First-principles data

At the PET-OMat-S (machine-learned potential) level, Ca3W2N6 (I4/mmm) shows a min. optical phonon freq. at Γ (imag. as negative) of -102.7 1/cm.
According to HSE, SnHfF6 (Fm-3m) has a calculated smallest valence-to-conduction band gap at the same k-point of 5.840 eV.
According to r²SCAN, monoclinic zinc molybdate has an enthalpy of formation of -2.0 eV per atom. In the lab, ZnMoO4 (P-1) shows a formation enthalpy of -1139.7 kJ/mol.
At the HSE level, IrRu7 (Fmm2, orthorhombic) (remark: doubtful: it includes the strain energy of another functional's geometry) shows an enthalpy of formation of 0.0 eV per atom.
According to HSE, rutile MoO2 (P42/mnm) (+2.4% shear strain between [110] and [001]) has a net magnetization of 0.7 μB/atom.
According to r2SCAN+D3(BJ), matlockite-type bismuth oxyiodide has a theoretical density of 7.917 g/cm3, an average nearest-neighbour interatomic distance of 2.685 Å, a unit cell dimension a of 3.994 Å and a mean Bi-site bond distance (CN = 4) of 2.342 Å. Experiment gives it a density of 7.92 g/cm³ and a = 4.018, c = 9.168 Å (tetragonal).
According to HSE12s+SOC, ordered Ga0.75Al0.25P0.5Sb0.5 (R3m, rhombohedral) (remark: doubtful: the gap is so narrow that the bands may be crossed or inverted) has a calculated smallest valence-to-conduction band gap at the same k-point of 0.107 eV.
According to HSE, beta-Zn2P2O7 (C2/m) has a volume of 11 Å³ per atom. Measurements on Zn2P2O7 (C2/c) find a volume of 10.96 Å³/atom (diffraction).
At the rVV10 level, Al2TeS4 (C2/m, monoclinic) shows a volume of 24 Å³ per atom.
According to evGW0@r2SCAN, SnSi2 (I-4m2, tetragonal) (ε_biax = -2% in the (001) plane) has a calculated smallest valence-to-conduction band gap at the same k-point of 0.805 eV.
At the r²SCAN level, CuAuHf (P4/nmm, tetragonal) shows a volume of 17 Å³ per atom.
According to r2SCAN+D3(BJ), Ga2SrTe4 (I422, tetragonal) has a maximum zone-centre phonon frequency ω_max of the modelled cell of 236.9 1/cm.
According to GGA-PBEsol, ordered AlSb0.25As0.75 (Pm-3m, cubic) (remark: doubtful: the cell and its end members may not have kept one structure) has a mixing energy relative to AlAs and AlSb in the Fm-3m structure of 53.26 meV/atom.
According to LDA, Ga2Sc (P6/mmm, hexagonal) has a near-Fermi-level density of states (DOS, window half-width ≈ 0.2 eV) of 0.384 states/eV per atom and a mean Fermi speed of 5.694 10⁵ m/s.
At the r²SCAN level, ordered Zr0.5Ti0.5O2 (C2, monoclinic) (ε_biax = +3% in the (001) plane) shows a unit cell dimension a of 5.704 Å, a unit-cell parameter b of 5.718 Å, a c lattice constant of 5.611 Å, a theoretical density of 4.226 g/cm3, an average nearest-neighbour interatomic distance of 1.924 Å and a shortest O–neighbor distance in the first coordination shell of 1.850 Å. Experimentally, unstrained Zr0.5Ti0.5O2 (orthorhombic, Pbcn) has a density of 5.15 g/cm³ (theoretical density from unit cell).
According to GGA-PBEsol, MgLaCo2P2 (P-3m1) has a min. optical phonon freq. at Γ (imag. as negative) of 111.3 1/cm.